DFT-PBEsol gives lanthanum scandium indium nitride (LaScInN3) (I4mm, tetragonal) (remark: without LO-TO splitting) a highest phonon wavenumber at q = 0 (without LO–TO splitting) of 566 cm⁻¹. PET-OMAD-S (machine-learned potential) gives AlGa2As2Sb (I-4m2, tetragonal) (remark: without LO-TO splitting) a highest phonon wavenumber at q = 0 (without LO–TO splitting) of 350 cm⁻¹. DFT (LDA) predicts that ZnHgSeTe (R3m, rhombohedral) (remark: without LO-TO splitting) has a highest phonon wavenumber at q = 0 (without LO–TO splitting) of 182 cm⁻¹. DFT-PBEsol predicts that antifluorite magnesium stannide (Fm-3m, cubic) ((001) biaxial strain, ε = +3%) (remark: without LO-TO splitting) has a highest phonon wavenumber at q = 0 (without LO–TO splitting) of 225 cm⁻¹. In experiments on unstrained Mg2Sn (antifluorite, Fm-3m), the highest zone-centre phonon is 221 cm⁻¹ (ceramic, 300 K, Raman spectroscopy). DFT (LDA) gives hcp magnesium (P63/mmc, hexagonal) (at 1 gigapascals) (remark: without LO-TO splitting) a highest phonon wavenumber at q = 0 (without LO–TO splitting) of 271 cm⁻¹. Experiment gives Mg (hcp, P63/mmc) at ambient pressure a highest zone-centre phonon of 7.23 THz (290 K, Γ3+ mode, from force-constant fit to measured phonon data). DFT-PBEsol gives Ga3NP2 (P3m1) (remark: without LO-TO splitting) a highest phonon wavenumber at q = 0 (without LO–TO splitting) of 570 cm⁻¹. PET-OMAD-S (machine-learned potential) predicts that α-lithium oxide (remark: without LO-TO splitting) has a highest phonon wavenumber at q = 0 (without LO–TO splitting) of 536 cm⁻¹. Experiment gives it a highest zone-centre phonon of 520 cm⁻¹ (antifluorite, powder, Raman spectroscopy). DFT-PBEsol gives hcp scandium (at 2 gigapascals) (remark: without LO-TO splitting) a highest phonon wavenumber at q = 0 (without LO–TO splitting) of 248 cm⁻¹. When Sc (P63/mmc) at ambient pressure is measured, the highest zone-centre phonon is 230.5 cm⁻¹ (inelastic neutron scattering). DFT-PBEsol predicts that hafnium titanium silicide (HfTiSi4) (F222, orthorhombic) (remark: without LO-TO splitting) has a highest phonon wavenumber at q = 0 (without LO–TO splitting) of 406 cm⁻¹. DFT-PBEsol gives zinc-blende AlAs (F-43m) (+1.5% uniaxial strain along [001]) (remark: without LO-TO splitting) a highest phonon wavenumber at q = 0 (without LO–TO splitting) of 353 cm⁻¹. In the lab, unstrained AlAs (zinc blende, F-43m) shows a highest zone-centre phonon of 363 cm⁻¹ (Raman). DFT-PBEsol gives AlB2-type yttrium diboride ((10-10) biaxial strain, ε = +1.5%) (remark: doubtful; without LO-TO splitting) a highest phonon wavenumber at q = 0 (without LO–TO splitting) of 638 cm⁻¹. GFN1-xTB (tight binding) predicts that SnSi5 (I-4m2) (remark: without LO-TO splitting) has a highest phonon wavenumber at q = 0 (without LO–TO splitting) of 455 cm⁻¹. DFT-PBEsol predicts that indium aluminum nitride (InAlN2) (R3m, rhombohedral) (remark: without LO-TO splitting) has a highest phonon wavenumber at q = 0 (without LO–TO splitting) of 717 cm⁻¹. PET-OMAD-S (machine-learned potential) predicts that Lu (lutetium) (P63/mmc, hexagonal) (+1% uniaxial strain parallel to [0001]) (remark: without LO-TO splitting) has a highest phonon wavenumber at q = 0 (without LO–TO splitting) of 108 cm⁻¹. PET-OMat-S (machine-learned potential) predicts that the Ir-Cu compound IrCu (P-6m2, hexagonal) (remark: without LO-TO splitting) has a highest phonon wavenumber at q = 0 (without LO–TO splitting) of 233 cm⁻¹. PET-MAD-S 1.6 (machine-learned potential) predicts that TiSiC2 (P-4m2, tetragonal) (remark: without LO-TO splitting) has a highest phonon wavenumber at q = 0 (without LO–TO splitting) of 749 cm⁻¹.